DFT results

r²SCAN+rVV10 run on F2 Mg1 (space group I41/amd, tetragonal) finished: formation energy per atom = -3.82 eV/atom [experiment: F2 Mg1 (sellaite, P42/mnm): formation enthalpy -1124.2 kJ/mol (298.15 K)]
r²SCAN+rVV10 run on Ca1 F2 I2 Sr1 (space group P4mm, tetragonal) finished: crystal density = 4.60 g/cm3, formation energy with respect to competing phases = 12 meV atom⁻¹, cohesive energy (E_coh) = 4.59 eV/atom
r2SCAN run on Mo2 P2 Sr1 (space group I4/mmm, tetragonal) finished: total magnetic moment per atom = 0.00 μB/atom
PBEsol, with HSE06's band energies run on LiBaH3 (space group Pm-3m), carriers: holes finished: hole mobility along the highest-mobility axis (full matrix elements) = 510 cm²/(V s), weighted hole mobility μ(m*_DOS/me)^(3/2) = 380 cm²/(V s), hole transport relaxation time τh = 110 fs, ρ_acoustic/ρ_total for holes = 20 %, HSE06 valence-band density-of-states mass = 0.82 m_e
r²SCAN+rVV10 run on Ga1 In1 Mg1 Te4 (space group I-4, tetragonal) finished: formation energy per atom = -0.59 eV/atom
r²SCAN+rVV10 run on As2 Ga1 K2 (space group Pnma, orthorhombic) finished: volume per atom = 29.4 Å³ per atom [experiment: As2 Ga1 K2 (P21/c): volume 31.43 Å³/atom (diffraction)]
anisotropic Eliashberg theory in PBEsol run on Os1 Ru1 Si2 (space group Fm-3m, cubic) finished: anisotropic Eliashberg Tc = 0.0 K
r²SCAN+rVV10 run on Bi1 Cl1 F2 (space group R3m, rhombohedral) finished: crystal density = 6.48 g/cm3, formation energy with respect to competing phases = 36 meV atom⁻¹, cohesive energy (E_coh) = 3.53 eV/atom
DD-r²SCANH with spin-orbit coupling run on H1 O1 Tl1 (space group P21, monoclinic) finished: calculated energy band gap = 2.47 eV
r2SCAN run on Bi2 S6 Ta3 (space group P-62m, hexagonal) finished: volume per atom = 22.7 Å³ per atom
HSE06 run on Br4 Nb1 S4 V1 (space group C2, monoclinic) finished: calculated energy band gap = 2.24 eV
isotropic Eliashberg theory in PBEsol run on Al1 Ba2 Ge2 Zn1 (space group P-6m2, hexagonal) finished: superconducting critical temperature Tc from the isotropic Eliashberg equations = 5.4 K
vdW-DF2 run on TlOH·H2O (space group Pc, monoclinic) finished: crystal density = 5.07 g/cm3
G₀W₀@r²SCAN run on La2 Mg1 O4 (space group I4/mmm, tetragonal) finished: smallest direct energy gap from single-shot GW with r²SCAN orbitals and eigenvalues = 4.53 eV, minimum direct gap minus fundamental gap from G0W0 on top of r2SCAN = 0.18 eV
r²SCAN+rVV10 run on Sc3Cd3CN (space group P3m1) finished: crystal density = 6.03 g/cm3, formation energy with respect to competing phases = 12 meV atom⁻¹, cohesive energy (E_coh) = 4.48 eV/atom, density of states at the Fermi level = 0.48 per eV per atom
r2SCAN run on RbLuZnF6 (space group F-43m) finished: formation energy per atom = -3.45 eV/atom
r2SCAN run on padmaite (BiPdSe) finished: volume per atom = 22.9 Å³ per atom
r²SCAN+rVV10 run on As1 Ca1 (space group P63/mmc, hexagonal) finished: formation energy per atom = -1.26 eV/atom
optB86b-vdW run on Cl4 K2 Mg1 (space group I4/mmm, tetragonal) finished: total magnetic moment per atom = 0.00 μB/atom
GW (G₀W₀@r²SCAN) run on Cl4 Nb1 (space group C2/m, monoclinic), start: r²SCAN finished: calculated energy band gap = 2.62 eV
HSE06 run on Ga1 K1 S2 (space group R-3m, rhombohedral) finished: calculated smallest direct band-gap energy Eg,dir = 2.90 eV
HSE06 run on NaLi2BN2 (space group I4/mmm) finished: volume per atom = 10.4 Å³ per atom
r2SCAN run on CsRbHfCl6 (space group F-43m) finished: volume per atom = 30.8 Å³ per atom
optB86b-vdW run on LuTiO3I (space group C2/m) finished: formation energy per atom = -2.98 eV/atom